According to rev-vdW-DF2, C6HfTa5 (C2/m) (shear strain of +2.25% between the [010] and [001] directions) has a N(E) within ~0.4 eV of EF of 0.298 states/eV per atom.
At the LDA level, B2GaP3 (P3m1) shows a N(E) within ~0.4 eV of EF of 0.074 states/eV per atom.
At the PBE level, O8OsSb2Ta (I-4) (remark: doubtful) shows a N(E) within ~0.4 eV of EF of 0.232 states/eV per atom and a largest atomic spin magnetic moment of 0.292 Bohr magnetons.
At the PBE level, Co4Si4TiV2Zr (Pm) (+2% biaxial strain parallel to (001), zero out-of-plane strain) shows a N(E) within ~0.4 eV of EF of 0.860 states/eV per atom, an E_strained − E_unstrained of 13.16 meV per atom and a mean in-plane normal stress in the tension-positive convention of 7.792 GPa.
At the r2SCAN level, Co3GePtSi (Pm) (lattice fixed to that of Co3NiSiGe) shows a N(E) within ~0.4 eV of EF of 0.478 states/eV per atom, a spin polarisation in the vicinity of the Fermi level of -28.12 % and a largest atomic spin magnetic moment of 1.222 Bohr magnetons.
At the PBE level, CN2Ta3 (Imm2) (shear strain of +1.12% between the [001] and [100] directions) shows a N(E) within ~0.4 eV of EF of 0.230 states/eV per atom.
At the PBEsol level, MnZn3 (P4/mmm) (under biaxial strain of +2.25% in the (100) plane) shows a N(E) within ~0.4 eV of EF of 0.472 states/eV per atom and a largest atomic spin magnetic moment of 2.934 Bohr magnetons. In experiments on unstrained MnZn3 (α), the ordered moment is 2.5 μB (for Mn, neutron diffraction).
According to LDA, CoF3K (P4/mmm) (pressurized to 4.5 GPa) has a N(E) within ~0.4 eV of EF of 0.704 states/eV per atom and a largest atomic spin magnetic moment of 2.549 Bohr magnetons. In the lab, CoF3K (P4/mmm) at ambient pressure shows an ordered moment of 3.33 μB (powder, for Co, neutron diffraction).
According to r2SCAN+rVV10, orthorhombic TiNiSi (Pnma) (+3% biaxial strain in the (001) plane) has a N(E) within ~0.4 eV of EF of 0.529 states/eV per atom.
At the PBEsol level, ClPSb2 (P3m1) (pressurized to 6 GPa) shows a N(E) within ~0.4 eV of EF of 0.318 states/eV per atom.
At the WC level, CdSe2Sn2Te (C2) shows a N(E) within ~0.4 eV of EF of 0.162 states/eV per atom.
At the PBE level, W3ZrGeSi7 (I4mm) (on the lattice of W3MoGeSi7) shows a N(E) within ~0.4 eV of EF of 0.257 states/eV per atom.